As measured, AuSn4 (η, Aea2) has a formation enthalpy of -38.7 kJ/mol (273 K). η-AuSn4 (Ccce, no. 68) was studied in DFT-r2SCAN (remark: doubtful: it includes the strain energy of another functional's geometry), where its formation energy equals 0.02 eV/atom. In experiments on undoped AgCuS (room-temperature orthorhombic (beta), Cmc21), the band gap is 1.25 eV (powder, 300 K, diffuse reflectance). The Cd_Cu defect in orthorhombic silver copper sulfide (Pnma, no. 62) (25% Cd doping) was studied in DFT-PBE, where its theoretical gap between filled and empty levels equals 0.000 eV and its theoretical widest gap near the Fermi level equals 0.219 eV. Within MACE-MPA-0+D3(BJ) (machine-learned potential), a two-dimensional crystal of monoclinic indium monoselenide (number of layers: 4) is found to have a cleavage energy of 0.51 J/m2. The (1 0 0) surface of tetragonal NiZnAl4 (I422, no. 97) (slab thickness = 15.1 Å) was studied in DFT-PBEsol, where its surface energy equals 1.29 J/m2. Within DFT-PBEsol, the Sn_As defect (next to 2 Ge and 1 Si) in a sheet of Ge3Si3P4As2 (substituted fraction x = 1/6) (remark: doubtful) is found to have a work function of 5.19 eV. Within DFT-PBEsol, the Pd_Cu defect in Cu3Au-type Cu3Pt (substituted fraction x = 1/24) is found to have a lattice constant a of 3.679 Å, a mean distance from the doped site to its 12 nearest neighbours of 2.633 Å and a change in volume per atom of 0.854 %. The H_i^0 defect in trigonal zinc germanium nitride (P3m1, no. 156) (36-atom cell, μ_i = μ_i(pure element)) was studied in PBE+D3 (remark: doubtful: it includes the strain energy of another functional's geometry), where its formation energy equals 0.59 eV. Ag3Cr3SeS2Te3 (Cm) was studied in DFT (LDA), where its density equals 6.816 g/cm³, its mean distance to the nearest neighbour equals 2.519 Å, its lattice constant a equals 6.354 Å, its lattice constant b equals 11.00 Å, its lattice constant c equals 7.325 Å and its β of the conventional cell equals 106.8 °. Within SevenNet-0+D3(BJ) (machine-learned potential), monoclinic barium tellurite (P21/m, no. 11) is found to have a formation energy of -2.06 eV/atom. In experiments on bulk TlI (Cmcm), the band gap is 2.79 eV. A two-dimensional crystal of yellow thallous iodide (number of layers: 2) was studied in HSE06@PBE, where its theoretical band gap equals 2.88 eV. The (0 0 1) surface of rocksalt silver(I) chloride (Fm-3m, no. 225) (slab thickness = 22.2 Å) was studied in DFT-r2SCAN, where its mean distance to the nearest neighbour equals 2.755 Å, its distance between the film's outermost nuclei equals 19.56 Å and its shortest distance between two atoms equals 2.714 Å. Within DFT-PBE, the (0 1 0) surface of orthorhombic Zr3TiN2 (Amm2, no. 38) (slab thickness = 15.4 Å) is found to have a surface energy of 2.13 J/m2. Zn substituting for Ge in SnGe (Fmmm) (under +3% of biaxial strain in the (001) plane, 10% Zn) was studied in DFT-PBE, where its density of states within about 0.4 eV of the Fermi level equals 0.443 states/eV per atom. The (1 0 0) surface of tetragonal Ga3PAs2 (I-4m2, no. 119) (slab thickness = 4.0 Å) was studied in MACE-MPA-0 (machine-learned potential), where its surface energy equals 0.56 J/m2. Within DFT-PBEsol, orthorhombic HfTa3Se3O5 (Pmm2, no. 25) is found to have a formation energy of -1.94 eV/atom. Within HSEsol, a two-dimensional crystal of rhombohedral ScFeCl6 (R3, no. 146) (number of layers: 2) is found to have an electron affinity of 5.79 eV. Within DFT (LDA), monoclinic PdSeS (P21/c, no. 14) is found to have a theoretical gap between filled and empty levels of 0.000 eV. The (0 0 1) surface of tetragonal InGaBi2 (P-4m2, no. 115) (slab thickness = 9.5 Å) was studied in PET-OMat-S (machine-learned potential), where its surface energy equals 0.16 J/m2. Within rev-vdW-DF2, the (1 0 0) surface of orthorhombic iridium monosilicide (slab thickness = 8.3 Å) (remark: doubtful: it includes the strain energy of another functional's geometry) is found to have a surface energy of 2.89 J/m2. Within PBE+D4, the (010) surface of Ga3AlSb4 (Cm) (10.8 Å film) (remark: doubtful: it includes the strain energy of another functional's geometry) is found to have a surface energy of 0.71 J/m2. Within DFT-PBE, the (110) surface of MnNiAs (F-43m) (6.0 Å film) is found to have a surface energy of 1.29 J/m2. Within DFT-r2SCAN, a neutral C vacancy in V2AlC MAX phase (P63/mmc) (32-atom cell) is found to have a mean outward shift of the defect site's first shell of neighbours of -0.002 Å and a largest shift of a host atom of 0.018 Å. In experiments on AlAs (F-43m), the ionisation energy is 6 eV. Within HSE06@PBE, the (110) surface of zinc-blende AlAs (F-43m) (16.2 Å film) is found to have an ionization energy of 5.73 eV. Within DFT-PBE, the (1 0 0) surface of orthorhombic NbW (Cmmm, no. 65) (slab thickness = 6.4 Å) (remark: doubtful: it includes the strain energy of another functional's geometry) is found to have a surface energy of 3.42 J/m2. Within HSE03, the (11-20) surface of trigonal In2NP (P3m1, no. 156) (slab thickness = 7.8 Å) is found to have an electron affinity of 4.50 eV. Al substituting for Ga in Sr2In2GaPb (P3m1) (1 in 4) was studied in DFT-PBE, where its substitution energy equals 0.28 eV. Within DFT-HSE06, the (11-20) surface of rhombohedral K2HCl (R-3m, no. 166) (slab thickness = 8.6 Å) is found to have a theoretical smallest direct gap of 3.792 eV. A (11-20) thin film of ZnSiPAs (≈8-Å-thick layer, indices in the ordered crystal's lattice basis) was studied in optB86b-vdW, where its theoretical band gap equals 0.15 eV. Within PET-OMat-S (machine-learned potential), cubic MgZn3O4 (P-43m, no. 215) is found to have a volume of 12.3 Å³/atom. Within DFT-PBE, the Cl_O defect (6-fold site) in rhombohedral BST50 (R3m, no. 160) (8.33% Cl doping) is found to have a lattice constant a of 5.809 Å, a lattice constant c of 14.19 Å, a mean distance from the doped site to its nearest neighbour of 2.456 Å and a change in volume per atom of 5.223 %. Within PBE+D3(BJ), the (11-20) surface of rhombohedral CdZnTe2 (R3m, no. 160) (slab thickness = 6.8 Å) is found to have an electron affinity of 3.36 eV. The Ta_i^0 defect in hexagonal TaMoSe4 (P-6m2, no. 187) (24-atom host supercell) was studied in DFT (LDA), where its density of states within about 0.4 eV of the Fermi level equals 0.308 states/eV per atom.